Computed values

| Crystal | Space group | System | Theory | Remark | Result | experimental value |
|---|---|---|---|---|---|---|
| CoScC₂ | - | thin film exposing the (100) face, approx. thickness 12 Å, Ir instead of the outermost Co | DFT-HSE06 | - | theoretical energy band gap 0.00 eV | - |
| (010)-oriented Sc₂Fe₂CSn₂ surface | C2/m | 5.1 Å thick layer | DFT-HSE06 | - | electronic density of states near the Fermi level (within about 0.2 eV) 0.276 states/eV per atom; spin polarisation in the vicinity of the Fermi level -19.27 %; largest atomic spin magnetic moment 2.671 μ_B | - |
| ScTeSe | Cmcm | - | DFT (LDA) | - | electronic density of states near the Fermi level (within about 0.4 eV) 0.300 states/eV per atom | - |
| güggenite (Cu₂MgO₃) | - | - | DFT (LDA) | - | electronic density of states near the Fermi level (within about 0.4 eV) 0.353 states/eV per atom | - |
| Nb₃ZrMg₄N₈ | R3̄m | Nb-site W (W_Nb), site fraction 1/6 | DFT-HSE06 | - | electronic density of states near the Fermi level (within about 0.4 eV) 0.217 states/eV per atom | - |
| PbGe₂Br₆ | C2/m | ultrathin sheet, 2L | mBEEF | - | theoretical energy band gap 2.85 eV | - |
| BeP₂ (beryllium diphosphide) | P4₁2₁2 | (001) surface, 17.0 Å thick layer | HSEsol | - | ionization energy 5.91 eV | - |
| Pt₉Zr₂Y | P4/mmm | Zr-site Hf (Hf_Zr), site fraction 1/4 | DFT-PBEsol | - | electronic density of states near the Fermi level (within about 0.4 eV) 0.356 states/eV per atom | - |
| Sn₅Ge₂Si₅ | Pm | Si-site Al (Al_Si) (site 4 of 5), doped with 20% aluminum | DFT-PBEsol | - | electronic density of states near the Fermi level (within about 0.4 eV) 0.185 states/eV per atom | - |
| RhKCsF₆ | P3m1 | - | SevenNet-0 (machine-learned potential) | doubtful: it relaxed to a cell whose proportions differ from the given one's by over 8% | bulk modulus K 13 GPa | - |
| TiTaCu | P4/nmm | - | DFT-HSE06 | doubtful: it includes the strain energy of another functional's geometry | E_form -0.04 eV/atom | - |
| AgSbS2 | Pnma | - | PBEsol+D3(BJ) | - | theoretical energy band gap 1.13 eV | AgSbS2 (miargyrite, monoclinic, Cc): band gap = 1.72 eV (powder, diffuse reflectance spectroscopy) |
| CuLi₄NCl₂ | Immm | - | DFT-PBEsol | doubtful | electron effective mass 0.46 mₑ | - |
| Sc₃PTe | P1̄ | neutral Sc monovacancy (V_Sc) (site 3 of 3), relative to the pure elements, supercell of 30 atoms | DFT-r2SCAN | - | ΔE_f 1.29 eV | - |
| Zn₂Ni₆C | P4/mmm | neutral O interstitial (Oᵢ), 36 atoms/cell | DFT-r2SCAN | doubtful: the average over energy may be far from the value at the Fermi level itself, and can even change the other way | electronic density of states near the Fermi level (within about 0.4 eV) 0.540 states/eV per atom | - |
| NbIr | P4/mmm | Mo substituting for Ir, 1 in 16 | r2SCAN+SOC | - | electronic density of states near the Fermi level (within about 0.4 eV) 0.768 states/eV per atom | - |
| MnRb₂F₅ | P4/mmm | Mn-site Pb (Pb_Mn), site fraction 1/4 | PBEsol+U | - | theoretical energy gap between occupied and unoccupied states 0.282 eV | - |
| Al₂InScCu₄Se₈ | Amm2 | - | DFT-PBEsol | - | electron effective mass 0.09 mₑ | - |
| rock salt indium(III) arsenide | - | In-site Pt (Pt_In), site fraction 1/16 | rMS-RPBEl | doubtful: it includes the strain energy of another functional's geometry | substitutional energy -0.93 eV | - |
| Ga₄Zn₃Sr₂Si | P4̄m2 | neutral Si self-interstitial (Siᵢ), 30 atoms/cell | DFT-HSE06 | - | electronic density of states near the Fermi level (within about 0.4 eV) 0.242 states/eV per atom | - |
| InPO4 | I-4 | - | DFT-HSE06 | - | electron effective mass 0.59 mₑ | - |
| Ba3Sr3SnGeO2 | R-3m | - | DFT-r2SCAN | - | atomic volume 29.2 Å^3/atom | - |
| Nb₂HfGe | Cmcm | - | OFR2 | - | electronic density of states near the Fermi level (within about 0.2 eV) 0.604 states/eV per atom | - |
| β-Al₉Mn₃Si | - | Al-site Pb (Pb_Al) (13-fold site), site fraction 1/18 | DFT (LDA) | doubtful: the moment doesn't fit the electron count, so bands are partly filled on this k-mesh | theoretical energy gap between occupied and unoccupied states 0.000 eV | - |